Computed values

PBEsol gives Sc4AlInN6 (space group C2/m) a lattice constant a of 5.467 Å, a lattice constant b of 9.368 Å, a lattice constant c of 5.459 Å, a density of 5.113 g/cm³, a mean distance to the nearest neighbour of 2.162 Å and a β of the conventional cell of 109.6 °. PBE gives a 2D form of molybdenum trioxide (-1.6% in-plane biaxial strain) a computed band gap of 1.64 eV. HSE06 gives SrSnTi2O6 (space group Amm2) a computed band gap of 2.79 eV. PBE predicts that fcc Ca (space group Fm-3m) has a volume of 42.2 Å³/atom. Measurements on it find a volume of 43.34 Å³/atom (diffraction). PBEsol predicts that Au3Se2 (space group Cmm2) (fixed Cu3Se2 cell) has a mean distance to the nearest neighbour of 2.441 Å and a mean distance from the Au site to its first shell of neighbours of 2.681 Å. PBE predicts that orthorhombic zinc germanium nitride (space group Pna2_1) (under biaxial strain of +3% in the (001) plane) has a mean electron effective mass of 0.16 m_e. Stillinger-Weber (force field) gives 4H-zinc sulfide (under biaxial strain of +0.5% in the (0001) plane) a volume of 19.8 Å³/atom. When unstrained ZnS (4-layer polytype, P63mc) is measured, the volume is 19.81 Å³/atom (diffraction). CHGNet 0.3.0 (machine-learned potential) gives AuAg3In4 (space group P3m1) (+2.4% strain applied along the [0001] axis) an energy relative to the unstrained cell of 0.540 meV/atom and a uniaxial stress, positive in tension of 0.329 GPa. optB88-vdW gives Cs2NaBiF6 (space group Fm-3m) a volume of 19.3 Å³/atom. As measured, it has a volume of 19.40 Å³/atom (diffraction). MACE-MPA-0 (machine-learned potential) gives GeTe (space group F-43m) (remark: doubtful: it includes the strain energy of another functional's geometry) a formation energy of 0.14 eV/atom. Experiment gives GeTe (R3m) a formation enthalpy of -7.8 kcal/mol (298 K). PBE predicts that wurtzite gallium antimonide (space group P6_3mc) (remark: doubtful) has an elastic constant C44 of 23.22 GPa, a Poisson's ratio (Hill average) of 0.252, a Vickers hardness (empirical estimate) of 4.059 GPa, a longitudinal speed of sound in a polycrystal of 3.909 km/s, a transverse speed of sound in a polycrystal of 2.252 km/s and an elastic Debye temperature of 239.6 K. Measurements on GaSb (F-43m) find a Poisson's ratio of 0.248 (isotropic average of measured elastic constants), a longitudinal speed of sound of 4.3 km/s, a transverse speed of sound of 2.52 km/s and a Debye temperature of 266 K (referred to 0 K). Measurements on GaSb (zincblende, F-43m) find a Knoop hardness of 448 kgf/mm² (300 K). r²SCAN predicts that WVO4 (space group Cmmm) has a density of states within about 0.2 eV of the Fermi level of 0.289 states/eV per atom, a spin polarisation near the Fermi level of 74.29 % and a largest spin moment on one atom of 1.797 μB. GFN1-xTB (tight binding) predicts that In2AlP3 (space group P3m1) has a volume of 24.6 Å³/atom. PBE gives alpha-LiBi (under 2 GPa) a lowest optical phonon at the zone centre (negative if imaginary) of 203.7 cm⁻¹. PBEsol predicts that a 2D form of tungsten ditelluride has a lowest optical phonon at the zone centre (negative if imaginary) of 121.9 cm⁻¹. PBE gives LiFeC2O6 (space group R32) a volume of 10.1 Å³/atom. PET-MAD-S 1.6 (machine-learned potential) predicts that HfIr2NiSi4 (space group Pm) ((010) biaxial strain, ε∥ = +1.6%, ε⊥ = 0) has an energy relative to the unstrained cell of 7.715 meV/atom and a mean in-plane stress, positive in tension of 5.135 GPa. PBEsol gives In2AlN3 (space group P63mc) a shear modulus (Hill average) of 64.98 GPa, a Young's modulus (Hill average) of 170.7 GPa, an elastic constant C11 of 238.4 GPa, an elastic constant C12 of 107.2 GPa and an elastic constant C13 of 97.31 GPa. PET-MAD-S 1.6 (machine-learned potential) predicts that W2MoPd3Si3 (space group I4mm) (remark: doubtful: it relaxed to a cell whose proportions differ from the given one's by over 8%) has a volume of 14.2 Å³/atom. PBEsol predicts that Ta6CN2 (space group P312) has a lattice constant a of 5.295 Å, a lattice constant c of 4.900 Å, a density of 15.71 g/cm³ and a mean distance to the nearest neighbour of 2.149 Å. r²SCAN predicts that Mg3Cr4O6F6 (space group I-43m) has a net magnetic moment of 0.63 μB/atom. PBEsol predicts that CoAuTe4 (space group P2_1/c) has a mean distance from the Au site to its 6 nearest neighbours of 2.835 Å. GLLB-SC predicts that Ti2SnSiO8 (space group Pmmm) has a hole mass (harmonic mean over directions) of 3.276 m_e. PBEsol gives ZrTi3Si8 (space group Amm2) (-0.75% uniaxial strain along [100]) (remark: doubtful: the average over energy may be far from the value at the Fermi level itself, and can even change the other way) a density of states within about 0.4 eV of the Fermi level of 0.288 states/eV per atom. PBEsol predicts that Ag4CuAl5 (space group P-6m2) (-1.5% strain applied along the [0001] axis) has a computed band gap of 0.00 eV. PBE+U predicts that Ca2VSeO6 (space group I4/m) has a lattice constant a of 5.520 Å and a lattice constant c of 7.808 Å. PBE+U predicts that RbFeBO3 (space group P2_12_12_1) has a largest spin moment on one atom of 3.740 μB. HSE06 gives Li2TaNbO6 (space group P4/m) a computed band gap of 3.34 eV. PBEsol predicts that MgScAlO4 (space group R3m) (under 4 GPa) has a lattice constant a of 3.219 Å, a lattice constant c of 24.64 Å, a density of 3.610 g/cm³, a mean distance to the nearest neighbour of 1.915 Å, a shortest distance from Al to its first shell of neighbours of 1.841 Å and a longest distance from Al to its first shell of neighbours of 1.859 Å. WC predicts that Tl3AsSe3 (space group R3m) (+1% biaxial strain in the (10-10) plane) has a mean electron effective mass of 0.29 m_e. PBEsol predicts that vacancy-ordered double perovskite cesium hexachlorotitanate (under 3 GPa) has a mean electron effective mass of 1.93 m_e. PBEsol predicts that LiReSbBi (space group I4/mmm) has a volume of 21.3 Å³/atom.